Calculated properties

r2SCAN meta-GGA predicts that Rb3Sc3PoSe5 (space group Cm) has a volume of 29 Å³ per atom.
HSE06 hybrid DFT predicts that NaTaN2 (space group #166) has a calculated electronic band gap of 2.2 eV.
HSE06 hybrid DFT predicts that Mg2Sn3O8 (space group #186) has a calculated minimum direct energy gap of 4.03 eV, a bandgap calculated with spin–orbit coupling (SOC) of 4.03 eV, a volumetric mass density of 5.62 g/cm3 and an E_hull (compound itself excluded from the hull) of 64 meV/atom.
r2SCAN meta-GGA predicts that BaPt4P6 (space group #148) has a B0 of 150 GPa.
r2SCAN+rVV10 predicts that the (001) surface plane of KIrTe3 (space group #11) has a surface energy of 0.4 J/m^2.
HSE06 hybrid DFT predicts that Cu2BeTiTe4 (space group #111) has a volume of 26 Å³ per atom.
r2SCAN meta-GGA predicts that Al3O4(OH) (space group P-1) has a volumetric mass density of 3.71 g/cm3, an E_hull (compound itself excluded from the hull) of 39 meV/atom and a cohesive energy per atom of 5.94 eV atom⁻¹.
r2SCAN meta-GGA gives the (001) surface of YAgTe2 (space group P-421m) an E_vac − E_VBM of 5.3 eV.
r2SCAN meta-GGA gives La8Pd9Se12 (space group I-42d) a volumetric mass density of 7.46 g/cm3, an E_hull (compound itself excluded from the hull) of 132 meV/atom and a cohesive energy per atom of 4.89 eV atom⁻¹.
GGA-PBEsol predicts that MgTi2O4 (space group #63) has a B0 of 205 GPa.
r2SCAN meta-GGA gives La3BiO7 (space group #63) a shear modulus μ of 65 GPa and a Young's modulus E of 167 GPa.
r2SCAN meta-GGA predicts that the point defect v_N (q = 0) in Sc2HfN3 (space group #164) has a change in total cell magnetization due to one vacancy of 0.00 Bohr magnetons.
r2SCAN meta-GGA predicts that Ni5Zn3In2 (space group #12) (remark: the magnetic order is undecided) has a maximum atomic magnetic moment μ_max of 0.16 Bohr magnetons, a net magnetization of 0.06 T, a magnitude of the spin polarisation of the Fermi-level density of states of 1 % and a lowest energy among non-FM spin configurations, referenced to FM of 2 meV per magnetic atom.
r2SCAN+D4 predicts that AgCuSb2S4 (space group #26) has a shear modulus μ of 14 GPa and a Young's modulus E of 38 GPa.
r2SCAN meta-GGA gives hexagonal lithium peroxide a self-trapping energy for holes of 0.83 eV and an energy of the self-trapped hole level above the valence band maximum of 2.21 eV.
r2SCAN+rVV10 predicts that the (110) surface plane of thallium gallium diselenide (space group #140) (remark: may be polar) has a surface energy of 0.7 J/m^2.
r2SCAN meta-GGA predicts that Co8Si (space group #139) has an E_f of -0.1 eV atom⁻¹.
r2SCAN meta-GGA predicts that β1-Cu3Al (space group #225) has a shear modulus μ of 43 GPa and a Young's modulus E of 118 GPa. As measured, Cu3Al (bcc, Im-3m) has a Young's modulus of 81.4 GPa (polycrystal, 873 K).
band alignment in G0W0 (on r2SCAN's bands) gives the (001) surface plane of InNbMoO7 (space group #11) an IP (G0W0) of 9.48 eV and a one-shot GW electron affinity at the most stable facet of 6.40 eV.
r2SCAN+rVV10 predicts that InGaSbAs (space group #156) has a magnetization M of 0.0 μ_B/atom.
r2SCAN meta-GGA predicts that vanadium dioxide (space group #61) has a B0 of 161 GPa. When VO2 (monoclinic M1, P21/c) is measured, the bulk modulus is 213 GPa (300 K, high-pressure powder XRD).
r2SCAN meta-GGA predicts that Ti2Pt2AlSb (space group #115) has a B0 of 153 GPa.
r2SCAN meta-GGA gives Ti9GeS16 (space group P-3m1) a magnetization M of 0.1 μ_B/atom.
r2SCAN+rVV10 predicts that LaMoB4 (space group #65) has a volumetric mass density of 6.66 g/cm3, an E_hull (compound itself excluded from the hull) of 44 meV/atom, a cohesive energy per atom of 6.44 eV atom⁻¹ and a total density of states (TDOS) at EF of 0.03 per eV per atom.
r2SCAN+rVV10 predicts that barium yttrium oxide (space group #59) has a B0 of 94 GPa.
r2SCAN meta-GGA predicts that the (0001) surface plane of Ba3Ca3Au2Si (space group #189) has a surface energy of 0.5 J/m^2.
GGA-PBEsol predicts that K2Nb3Se6 (space group #193) has a volumetric mass density of 5.29 g/cm3, an E_hull (compound itself excluded from the hull) of -6 meV/atom and a total density of states (TDOS) at EF of 0.42 per eV per atom.
G0W0 from r2SCAN predicts that sulfur (space group #154) has a calculated minimum direct gap minus fundamental gap from G0W0 with spin-orbit coupling of 0.17 eV.
r2SCAN+D4 predicts that GeSbBr (space group #164) has an interlayer sliding barrier of 0.81 meV/Å^2 and a barrier height for layer gliding (at the higher-barrier gap where there are two) of 3.35 meV/Å^2.
r2SCAN meta-GGA gives the (22-1) surface plane of YMoN3 (space group #15) a surface energy of 1.3 J/m^2.
r2SCAN meta-GGA gives ZnTeO4 (space group #13) an E_f of -1.3 eV atom⁻¹.
HSE06 hybrid DFT predicts that Bi6TeO12 (space group #148) has a calculated minimum direct energy gap of 3.74 eV.